Calculated properties

DFT-HSE06 predicts that MgGa2SSe3 [P1, no. 1] has a mean atomic volume of 24.8 Å3/atom.
PET-OMat-S (machine-learned potential) predicts that MgZrAu [P4/nmm, no. 129] has an elastic constant C44 of 50.78 GPa, a ν_VRH of 0.300, a speed of sound (longitudinal, polycrystalline) of 3.535 km s⁻¹, a S-wave velocity of the polycrystalline material of 1.889 km s⁻¹ and a Debye temperature Θ_D from the average sound velocity of 229.2 K.
rVV10 predicts that As2TeSeBr2 [Pm, no. 6] (ordered, space group Pm, 46% unlike pairs) has an a of 6.361 Å, a length of lattice vector b of 3.939 Å, a c of 6.885 Å, a calculated density of 4.969 g/cc and an avg. NN distance r_NN of 2.751 Å.
PET-OMat-S (machine-learned potential) predicts that Ti4MoRu3 [P4/mmm, no. 123] has a bulk modulus B_0 of 198 GPa.
WC predicts that 3R-silver gallium oxide (uniaxial [0001] strain of +0.8%) (remark: doubtful) has a hole effective mass (harmonic mean over directions) of 0.690 m_e.
DFT-r2SCAN gives AuAg [R-3m, no. 166] a formation energy of -0.06 eV per atom. In the lab, Ag0.5Au0.5 (alloy, Fm-3m) shows a formation enthalpy of -0.95 kcal/mol (solid solution).
DFT-r2SCAN gives ordered Cd0.4Mg0.6Te [I-4m2, no. 119] an electron band mass of 0.16 m_e.
DFT-r2SCAN gives BaSiF6 (barium fluorosilicate) [Fm-3m, no. 225] a formation energy of -3.76 eV per atom. In the lab, BaSiF6 (R-3m) shows a formation enthalpy of -2894 kJ/mol (298 K).
DFT-PBEsol predicts that LaBiIn2O6 [Pmn21, no. 31] (+1% (010) biaxial strain) has a threshold energy for strong absorption (10 per micrometer) of 3.256 eV, a reflectance at 589 nm of 19.76 %, a n at 589 nm of 2.600, an optical constant k at λ = 589 nm of 0.000, a n at 193 nm of 1.988 and an optical constant k at λ = 193 nm of 1.403.
HSEsol gives YZnPTe [R-3m, no. 166] a theoretical band gap of 0.52 eV.
DFT-PBEsol predicts that Pb3CdSe4 [P4/mmm] (remark: without LO-TO splitting) has a highest Γ-point phonon frequency of 160 cm⁻¹.
LAK predicts that Cu3Ga [Fm-3m] has a density of electronic states g(E) within roughly 0.2 eV on either side of the Fermi level of 0.265 states/eV per atom and an avg. Fermi velocity v_F of 12.04 10⁵ m/s.
DFT-HSE06 gives TiNb3W3Al [R3, no. 146] a mean atomic volume of 16.5 Å3/atom.
DFT-PBEsol predicts that UAu2 [Cmmm] (+3% biaxial strain in the (001) plane, other dimensions held) has a density of electronic states g(E) within roughly 0.4 eV on either side of the Fermi level of 1.635 states/eV per atom, a maximum site-projected spin moment of 2.274 μB and an average in-plane stress (σ_xx + σ_yy)/2 (tensile > 0) of 9.528 GPa. In the lab, unstrained UAu2 (P6/mmm) shows an ordered moment of 1 μB (for U, 2 K, magnetometry and neutron diffraction).
PET-OMat-S (machine-learned potential) gives La8Sb3As2S3 [C2/m, no. 12] (uniaxial [001] strain of -1%) a mean atomic volume of 30.1 Å3/atom.
DFT-r2SCAN gives LaMn2 [Fd-3m, no. 227] (remark: not the ground state) an elastic constant C44 of 32.33 GPa, a maximum site-projected spin moment of 3.730 μB, a ν_VRH of 0.228, a speed of sound (longitudinal, polycrystalline) of 3.413 km s⁻¹, a S-wave velocity of the polycrystalline material of 2.026 km s⁻¹ and a Debye temperature Θ_D from the average sound velocity of 240.7 K.
rev-vdW-DF2 predicts that SnSSe [Pmc21, no. 26] has a mean atomic volume of 24.7 Å3/atom.
DFT-r2SCAN predicts that LaY2Co4Pb2 [C2/m] (on the lattice of LaY2Co4Ga2) has a density of electronic states g(E) within roughly 0.2 eV on either side of the Fermi level of 0.661 states/eV per atom, an electron spin polarization in an energy window around E_F of -33.90 % and a maximum site-projected spin moment of 1.315 μB.
DFT-r2SCAN predicts that Ir7Pb [Fm-3m] has a calculated density of 21.21 g/cc, an avg. NN distance r_NN of 2.780 Å, an a of 7.864 Å and a ⟨d⟩ from the Pb site to its 12 NNs of 2.780 Å.
HISS predicts that CSe2 [Pbcn] (at 6 GPa) has a theoretical band gap of 1.60 eV.
DFT-r2SCAN predicts that PdNi12Ag3 [P4/mmm, no. 123] has a density of electronic states g(E) within roughly 0.4 eV on either side of the Fermi level of 1.137 states/eV per atom, an electron spin polarization in an energy window around E_F of -72.84 % and a maximum site-projected spin moment of 0.803 μB.
MS-B86bl gives Pd7In [I4/mmm, no. 139] (uniaxial [001] strain of -1.5%) a density of electronic states g(E) within roughly 0.2 eV on either side of the Fermi level of 1.252 states/eV per atom.
HLE16 gives Pb3MgS4 [P4/mmm] (+1% biaxial strain in the (001) plane) a theoretical smallest valence-to-conduction band gap at the same k-point of 1.493 eV.
PET-OMat-S+D3(BJ) (machine-learned potential) predicts that C3Se8 [P-1, no. 2] has a shear modulus (VRH average) of 8.36 GPa, an E_Hill of 21.53 GPa and a ν_VRH of 0.287.